First-principles data

Formula & Space group & System & Functional & Result & experiment \\
\hline
matlockite-type BaFCl & P4/nmm, #129 & +0.8% equibiaxial strain in (001) & GGA-PBE & cell length a 4.462 Å; c-axis length 7.255 Å; mass per unit volume 4.409 g cm⁻³; average nearest-neighbor distance 2.858 Å; smallest first-neighbour distance of barium 2.676 Å; largest Ba–ligand distance in the first coordination shell 2.676 Å & unstrained BaFCl (P4/nmm): a = 4.416, c = 7.248 Å (diffraction); unstrained BaFCl (tetragonal, P4/nmm): density 4.51 g/cm³ (291 K) \\
SrFeNbO$_5$ & C2/c, #15 & - & PBE+U & cell length a 7.100 Å; unit cell dimension b 9.411 Å; c-axis length 7.660 Å; interaxial angle β in the conventional cell 114.7 deg & - \\
IrCoNi$_2$Si$_4$ & Pm, #6 & +1.2% equibiaxial strain in (001) & GGA-PBEsol & cell length a 5.310 Å; unit cell dimension b 3.283 Å; c-axis length 5.744 Å; mass per unit volume 7.975 g cm⁻³; average nearest-neighbor distance 2.299 Å; smallest first-neighbour distance of silicon 2.251 Å & - \\
Ag$_9$CuIn$_2$Sn$_4$ & Cm, #8 & +1% uniaxial strain parallel to [100] & GGA-PBEsol & cell length a 10.71 Å; unit cell dimension b 9.610 Å; c-axis length 5.915 Å; mass per unit volume 9.493 g cm⁻³; average nearest-neighbor distance 2.853 Å; smallest first-neighbour distance of copper 2.775 Å & - \\
SiGe & Cm & - & GGA-PBE & cell length a 17.26 Å; unit cell dimension b 3.965 Å; c-axis length 7.923 Å; mass per unit volume 3.802 g cm⁻³; average nearest-neighbor distance 2.405 Å; interaxial angle β in the conventional cell 103.3 deg & - \\
ordered Cd$_{0.5}$Zn$_{0.5}$S & P3m1, #156 & -1% equibiaxial strain in (11$\bar{2}$0) & GGA-PBEsol & cell length a 3.919 Å; c-axis length 6.467 Å; mass per unit volume 4.624 g cm⁻³; average nearest-neighbor distance 2.363 Å; smallest first-neighbour distance of cadmium 2.477 Å; largest Cd–ligand distance in the first coordination shell 2.502 Å & - \\
Y$_2$Sc$_3$N$_5$ & C2/m, #12 & -3% uniaxial strain parallel to [100] & GGA-PBEsol & cell length a 10.53 Å; unit cell dimension b 3.299 Å; c-axis length 8.031 Å; mass per unit volume 5.199 g cm⁻³; average nearest-neighbor distance 2.237 Å; smallest first-neighbour distance of yttrium 2.310 Å & - \\
NiTe2V2O10 & P-1 & - & PBE+U & cell length a 4.872 Å; unit cell dimension b 6.425 Å; c-axis length 6.596 Å & - \\
Zn2BiCo3O8 & R-3m & - & PBE+U & cell length a 6.060 Å; c-axis length 15.50 Å & - \\
Ge$_2$Si & P3m1, #156 & +2% uniaxial strain parallel to [11$\bar{2}$0] & r²SCAN & cell length a 3.940 Å; c-axis length 19.47 Å; mass per unit volume 4.346 g cm⁻³; average nearest-neighbor distance 2.413 Å; smallest first-neighbour distance of silicon 2.391 Å; largest Si–ligand distance in the first coordination shell 2.429 Å & - \\
YGaSe$_2$H$_2$ & Pmm2, #25 & - & GGA-PBEsol & cell length a 3.639 Å; c-axis length 6.460 Å; mass per unit volume 5.787 g cm⁻³ & - \\
Nb$_2$CN & P4/mmm, #123 & - & r²SCAN & cell length a 3.145 Å; c-axis length 4.444 Å; mass per unit volume 8.004 g cm⁻³; average nearest-neighbor distance 2.222 Å; smallest first-neighbour distance of carbon 2.222 Å; largest C–ligand distance in the first coordination shell 2.224 Å & - \\